LaPtSn$_{2}$Si (space group I4mm, no. 107) by r2SCAN+SOC → DOS within ~0.2 eV of E$_{F}$ 0.269 states/eV per atom
Sc$_{2}$MnCuSi$_{4}$ (space group Amm2, no. 38), ε$_{biax}$ = +2.4% in the (001) plane by DFT-PBEsol → DOS within ~0.2 eV of E$_{F}$ 0.471 states/eV per atom, E$_{strain}$ 15.80 meV atom⁻¹, ⟨σ$_{∥}$⟩ (tension positive) 7.320 GPa
Ru$_{2}$Co$_{3}$Ag$_{3}$ (space group Pmm2, no. 25) by HSE12 → net magnetic moment μ 1.28 μB/atom
FeB (space group P$\bar{6}$m2, no. 187) by r2SCAN+rVV10 → volume per atom 8.0 Å³ per atom; vs measured: FeB (Pnma): volume 8.23 Å³/atom (300 K, diffraction)